## beta-Ge3N4
LDA results
volume: 12 Å³/atom

## orthorhombic InGaNAs (Pmm2, no. 25)
vdW-DF-cx results
density of states within about 0.2 eV of the Fermi level: 0.243 states/eV per atom
mean Fermi velocity: 5.115 10⁵ m/s

## rhombohedral CoPd (R-3m, no. 166), +2.25% axial strain in the [0001] direction
PBE results
lattice constant a: 2.667 Å
lattice constant c: 13.18 Å
density: 10.15 g/cm³
mean distance to the nearest neighbour: 2.667 Å
shortest distance from Co to its first shell of neighbours: 2.667 Å
longest distance from Co to its first shell of neighbours: 2.682 Å

## CaHfO2S (P4/mmm), at 3 GPa
r2SCAN results
calculated band gap: 2.6 eV

## rock-salt MgO
LDA results
shear modulus (Hill average): 136.6 GPa
Young's modulus (Hill average): 324.4 GPa
elastic constant C11: 327.4 GPa
elastic constant C12: 95.67 GPa
elastic constant C44: 152.5 GPa
measured: shear modulus = 131 GPa, Young's modulus = 310 GPa (NaCl type, polycrystal), C11 = 297.08 GPa (single crystal, 298 K), C12 = 95.36 GPa, C44 = 155 GPa (cubic, single crystal, 298 K)

## trigonal WVN2 (P3m1, no. 156), [1-100], [11-20] shear strain component = +5.4%
LDA results
mean distance to the nearest neighbour: 1.872 Å
shortest distance from W to its first shell of neighbours: 1.958 Å
longest distance from W to its first shell of neighbours: 2.079 Å

## rhombohedral AlIn2GaO6 (R3, no. 146)
SevenNet-l3i5 (machine-learned potential) results
bulk modulus: 162 GPa

## Na2PbO2 (C2/c)
r2SCAN results
density: 4.946 g/cm³
mean distance to the nearest neighbour: 2.195 Å
lattice constant a: 7.440 Å
lattice constant b: 10.35 Å
lattice constant c: 6.018 Å
β of the conventional cell: 124.3 °

## HfZrO4 (C2/m)
HSE06@PBE results
calculated smallest direct gap: 6.290 eV

## monoclinic Sn3CdO4 (Cm, no. 8)
MACE-MPA-0 (machine-learned potential) results
remark: doubtful: it includes the strain energy of another functional's geometry
energy of formation: -1.2 eV/atom

## trigonal Au3AgIn (P3m1, no. 156), -2% equibiaxial strain in (0001)
LDA results
strain normal to the (0001) plane: 2.773 %

## Mo2VS4Se2, freestanding sheet
RPBE results
density of states within about 0.2 eV of the Fermi level: 0.453 states/eV per atom

## rhombohedral GeBiSbS4 (R3m, no. 160)
rev-vdW-DF2 results
volume: 24 Å³/atom

## matlockite-type CaFBr
PBE results
remark: doubtful: it relaxed to a cell whose proportions differ from the given one's by over 8%
energy of formation: -3.0 eV/atom

## ordered GeTe0.75S0.25, freestanding sheet, in-plane strain: +0.8%, biaxial
PBE results
electron affinity: 3.5 eV

## hexagonal ZnTiO3
rigid-ion Morse (force field) results
volume: 10 Å³/atom

## monoclinic ordered ZrGe0.5Si1.5 (C2, no. 5)
PBEsol results
energy of formation: -0.7 eV/atom

## monoclinic TaVS5 (Pm, no. 6)
PET-OMAD-S (machine-learned potential) results
volume: 21 Å³/atom

## rhombohedral LiInTe2 (R3m, no. 160), +1% equibiaxial strain in (0001)
PBE results
remark: doubtful: it includes the strain energy of another functional's geometry
energy relative to the unstrained cell: -2.474 meV/atom

## VSe2, freestanding sheet
HSE06 results
largest spin moment on one atom: 1.317 μB

## trigonal MgZn3S2Se2 (P3m1, no. 156), -2.25% axial strain in the [0001] direction
MACE-MPA-0 (machine-learned potential) results
volume: 23 Å³/atom

## hexagonal CoCu (P-6m2, no. 187), -2.4% (11-20) biaxial strain, out-of-plane dimension fixed
SevenNet-l3i5 (machine-learned potential) results
energy relative to the unstrained cell: 20.47 meV/atom
mean in-plane stress, positive in tension: -12.71 GPa

## alpha-TiNBr (Pmmn), -1.5% uniaxial strain along [001]
PBE+D3(BJ) results
volume: 18 Å³/atom
measured: unstrained TiNBr (Pmmn): volume = 18.26 Å³/atom (diffraction)

## H2ZnO2, freestanding sheet, in-plane strain: +1%, biaxial
PBEsol results
ionization energy: 3.8 eV